Simulation summary

Compound; Space group; System; Theory; Remark; Result; experiment
YIn₃Sc₂P₆; P3m1; -; SCAN; -; electronic density of states near the Fermi level (within about 0.4 eV) 0.174 states/eV per atom; -
TaHfZr₂C₂N₂; C2/m; on the lattice of Ti2HfTaC2N2; r2SCAN; -; electronic density of states near the Fermi level (within about 0.4 eV) 0.249 states/eV per atom; -
Ti₃Se₅; C2/c; -; GFN1-xTB (tight binding); -; electronic density of states near the Fermi level (within about 0.4 eV) 2.379 states/eV per atom; -
V₆ON₅; I4/mmm; on the lattice of Nb6ON5; SCAN; -; "electronic density of states near the Fermi level (within about 0.4 eV) 0.632 states/eV per atom; electron spin polarization in an energy window around EF 7.96 %; max. atomic spin moment ms 1.533 μB"; -
Pd10InHgSe2; I4/mmm; -1% biaxial strain in the (001) plane; PBEsol; -; "electronic density of states near the Fermi level (within about 0.4 eV) 0.353 states/eV per atom; strain energy Es 1.278 meV per atom; average of the two in-plane principal stresses (tension taken as positive) -1.320 GPa"; -
Mo₈Cr₂Ta; C2/m; -; PBEsol; -; "electronic density of states near the Fermi level (within about 0.4 eV) 0.666 states/eV per atom; shear modulus (VRH average) 116.2 GPa; Young's modulus (Voigt–Reuss–Hill average) 304.7 GPa; ν_VRH 0.311; longitudinal wave velocity of the polycrystalline aggregate 6.289 km s⁻¹; polycrystalline shear wave velocity 3.293 km s⁻¹"; -
dicobalt boride (Co₂B); I4/mcm; -; BLYP; -; "electronic density of states near the Fermi level (within about 0.4 eV) 1.081 states/eV per atom; electron spin polarization in an energy window around EF -54.51 %; max. atomic spin moment ms 1.093 μB"; ordered moment = 0.76 μB (tetragonal I4/mcm, for Co, magnetization)
CdGeTeO₆; P3̄1m; -0.5% biaxial strain in the (0001) plane; r2SCAN+D3(BJ); -; "electronic density of states near the Fermi level (within about 0.4 eV) 0.561 states/eV per atom; strain energy Es 0.812 meV per atom; average of the two in-plane principal stresses (tension taken as positive) -1.832 GPa"; -
ZrV3Co4Ge4; Pm; on the lattice of V3WCo4Ge4; LDA; -; electronic density of states near the Fermi level (within about 0.4 eV) 0.843 states/eV per atom; -
Al₃Co₆Y₂B; P6̄m2; -2% uniaxial strain along [0001]; HSE06; -; "electronic density of states near the Fermi level (within about 0.4 eV) 0.298 states/eV per atom; max. atomic spin moment ms 1.772 μB"; -
HfZrTi6N8; Fmmm; +3% shear strain between [100] and [010]; mBEEF; -; electronic density of states near the Fermi level (within about 0.4 eV) 0.399 states/eV per atom; -
In₄Cu₆AgAu; P3m1; -; r2SCAN; -; electronic density of states near the Fermi level (within about 0.4 eV) 0.227 states/eV per atom; -
Ta3NbRu2; Pm; -; PBEsol; -; electronic density of states near the Fermi level (within about 0.4 eV) 0.804 states/eV per atom; -
Ni₂TiZrGe₂; Pmn2₁; -; r2SCAN; doubtful: the average over energy may be far from the value at the Fermi level itself, and can even change the other way; electronic density of states near the Fermi level (within about 0.4 eV) 0.470 states/eV per atom; -
BiPb₂Pd₈; C2/m; -; r2SCAN; -; electronic density of states near the Fermi level (within about 0.4 eV) 0.470 states/eV per atom; -
Zn₂Cu₂Sr₃As₄; P3̄m1; -; LDA; -; electronic density of states near the Fermi level (within about 0.4 eV) 0.104 states/eV per atom; -
Cu₄SiGeTe₆; Cm; -; HSE12s; -; electronic density of states near the Fermi level (within about 0.4 eV) 0.081 states/eV per atom; -
Al₃B₃N₄P₂; P3m1; -; r2SCAN; -; electronic density of states near the Fermi level (within about 0.4 eV) 0.090 states/eV per atom; -
Ta₂RuCu; P4/mmm; -; LDA; -; electronic density of states near the Fermi level (within about 0.4 eV) 0.898 states/eV per atom; -
Ti2MoRh; Fm-3m; -; r2SCAN; -; electronic density of states near the Fermi level (within about 0.4 eV) 0.790 states/eV per atom; -
InAl₇Ir₂Ba₂; P2/m; -; HSE06; doubtful; electronic density of states near the Fermi level (within about 0.4 eV) 0.258 states/eV per atom; -
Mo₃TiS₆Te₂; P3m1; +0.8% biaxial strain in the (0001) plane; vdW-DF2; -; electronic density of states near the Fermi level (within about 0.4 eV) 0.251 states/eV per atom; -
RhPd₃La₄; P1̄; -2% biaxial strain in the (001) plane; PBEsol; -; "electronic density of states near the Fermi level (within about 0.4 eV) 0.699 states/eV per atom; strain energy Es 5.244 meV per atom; average of the two in-plane principal stresses (tension taken as positive) -1.777 GPa"; -
Zn₆PtNiRh₄; I4/mmm; -; PBEsol; -; electronic density of states near the Fermi level (within about 0.4 eV) 0.608 states/eV per atom; -